DFT results

Ba2Ru3O10 in C2/m was studied in PBEsol+U (remark: has imaginary modes; without LO-TO splitting), where its highest phonon wavenumber at q = 0 (without LO–TO splitting) equals 742 cm⁻¹.
Within r²SCAN+U, double perovskite Ca2FeOsO6 in P21/c (remark: without LO-TO splitting) is found to have a highest phonon wavenumber at q = 0 (without LO–TO splitting) of 754 cm⁻¹.
Within r2SCAN, ScCoC2 in P4/nmm (remark: without LO-TO splitting) is found to have a highest phonon wavenumber at q = 0 (without LO–TO splitting) of 1202 cm⁻¹.
RbCoF3 in Pm-3m was studied in r²SCAN+U (remark: without LO-TO splitting), where its highest phonon wavenumber at q = 0 (without LO–TO splitting) equals 393 cm⁻¹. Experimentally, it has a highest zone-centre phonon of 372.6 cm⁻¹ (infrared reflectivity fit).
Within r²SCAN+rVV10, (H3O)2C2O2N8 in C2/m (remark: has imaginary modes; without LO-TO splitting) is found to have a highest phonon wavenumber at q = 0 (without LO–TO splitting) of 2925 cm⁻¹.
Within r2SCAN, Sb2(SO4)3 in R-3c (remark: has imaginary modes; without LO-TO splitting) is found to have a highest phonon wavenumber at q = 0 (without LO–TO splitting) of 1285 cm⁻¹.
Within r²SCAN+rVV10, TcCl4 in Pbca (remark: without LO-TO splitting) is found to have a highest phonon wavenumber at q = 0 (without LO–TO splitting) of 410 cm⁻¹.
Ga2Te5 in Cmc21 was studied in r²SCAN+rVV10 (remark: without LO-TO splitting), where its highest phonon wavenumber at q = 0 (without LO–TO splitting) equals 250 cm⁻¹.
Within r2SCAN, GaTaO4 in C2/m (remark: without LO-TO splitting) is found to have a highest phonon wavenumber at q = 0 (without LO–TO splitting) of 942 cm⁻¹.
Within r2SCAN, BaSbAsO6 in P312 (remark: without LO-TO splitting) is found to have a highest phonon wavenumber at q = 0 (without LO–TO splitting) of 701 cm⁻¹.
Within r2SCAN, MgAl6O10 in Cm (remark: without LO-TO splitting) is found to have a highest phonon wavenumber at q = 0 (without LO–TO splitting) of 923 cm⁻¹.
Mg2Al2Se4S in P-3m1 was studied in r²SCAN+rVV10 (remark: without LO-TO splitting), where its highest phonon wavenumber at q = 0 (without LO–TO splitting) equals 487 cm⁻¹.
Zr3SiO8 in I-42m was studied in r2SCAN (remark: without LO-TO splitting), where its highest phonon wavenumber at q = 0 (without LO–TO splitting) equals 847 cm⁻¹.
Sr3CuPtO6 in C2/c was studied in r2SCAN (remark: without LO-TO splitting), where its highest phonon wavenumber at q = 0 (without LO–TO splitting) equals 621 cm⁻¹.
Within r2SCAN, Ga4Al2O9 in P-3c1 (remark: without LO-TO splitting) is found to have a highest phonon wavenumber at q = 0 (without LO–TO splitting) of 756 cm⁻¹.
Ba2Si in Pnma was studied in r2SCAN (remark: without LO-TO splitting), where its highest phonon wavenumber at q = 0 (without LO–TO splitting) equals 215 cm⁻¹.